- cubic calcium manganese oxide: HSE (remark: not the ground state) E_form -2.23 eV atom⁻¹; vs lab value: CaMnO3 (Pnma): formation enthalpy = -1238 kJ/mol (powder)
- BaCaRu2O6 (P3m1): SevenNet-0 (machine-learned potential) E_form -1.75 eV atom⁻¹
- In8NAs7 (R3): r²SCAN E_form -0.18 eV atom⁻¹
- Ti2Ir4Ni2B (I4/mmm, #139): HSE E_form -0.70 eV atom⁻¹
- La6LuGaO (F-43m, #216): SevenNet-0 (machine-learned potential) E_form -0.70 eV atom⁻¹
- Hf8NiCu3 (P4/mmm, #123): DFT-LDA (remark: doubtful: it includes the strain energy of another functional's geometry) E_form -0.17 eV atom⁻¹
- CdAl4P4Se (R3m, #160): HSE E_form -0.70 eV atom⁻¹
- MgRh5P (P4/mmm, #123): r²SCAN E_form -0.40 eV atom⁻¹
- PbCdTe2 (P4/mmm, #123): HSE (remark: doubtful: it includes the strain energy of another functional's geometry) E_form -0.08 eV atom⁻¹
- ZrRhP (Pnma, #62): GGA-PBEsol E_form -1.40 eV atom⁻¹
- Hf8Cr (I4/mmm, #139): r²SCAN E_form 0.24 eV atom⁻¹
- MgBe2Zn3Te6 (P3m1): r²SCAN E_form -0.57 eV atom⁻¹
- PbGeAs2 (I-42d): WC E_form 0.10 eV atom⁻¹
- SrAuIn3 (I4mm): r²SCAN+D3(BJ)+SOC E_form -0.58 eV atom⁻¹
- Cd4Zn4Se7Te (Pmm2): r²SCAN E_form -0.75 eV atom⁻¹
- Hg2ZnSeTe2 (P3m1, #156): GGA-PBEsol E_form -0.24 eV atom⁻¹
- W3Mo4 (Fmm2): GGA-PBEsol E_form 0.00 eV atom⁻¹
- Al8Ge (I4/mmm, #139): PET-MAD-S 1.6 (machine-learned potential) E_form 0.07 eV atom⁻¹
- LaNi2In (Pmma): GGA-PBEsol E_form -0.43 eV atom⁻¹
- GdCN2F (Cmcm, #63): SevenNet-0 (machine-learned potential) E_form -1.69 eV atom⁻¹
- Sc2AsSb (P4/mmm): TM E_form -1.15 eV atom⁻¹
- ReCo2Si (Fm-3m, #225): WC (remark: doubtful: it includes the strain energy of another functional's geometry) E_form 0.03 eV atom⁻¹
- TiFeCoGe (F-43m, #216): MACE-MPA-0 (machine-learned potential) E_form -0.48 eV atom⁻¹
- Mg2IrCuO6 (R3, #146): DFT-LDA (remark: doubtful: it includes the strain energy of another functional's geometry) E_form -1.79 eV atom⁻¹
- CdSn4Se5 (I4/m): GGA-PBEsol E_form -0.44 eV atom⁻¹
- Na4Tl4As3P (P1, #1): GGA-PBEsol E_form -0.14 eV atom⁻¹
- Fe2CoNi (P4/mmm, #123): RPA@PBEsol (remark: doubtful: it includes the strain energy of another functional's geometry) E_form -0.01 eV atom⁻¹
- BeSiSb2 (Amm2, #38): PBEsol+D3 (remark: doubtful: it includes the strain energy of another functional's geometry) E_form 0.16 eV atom⁻¹
- V2Re7 (P-3m1, #164): r²SCAN E_form -0.09 eV atom⁻¹
- HIrS2 (Pmn21, #31): r²SCAN+rVV10 (remark: doubtful: it includes the strain energy of another functional's geometry) E_form -0.41 eV atom⁻¹
- Co5Ru2 (C2/m): GGA-PBEsol E_form 0.12 eV atom⁻¹
- Pb3Hg2Zn3S8 (P3m1, #156): PET-OMat-S (machine-learned potential) E_form -0.42 eV atom⁻¹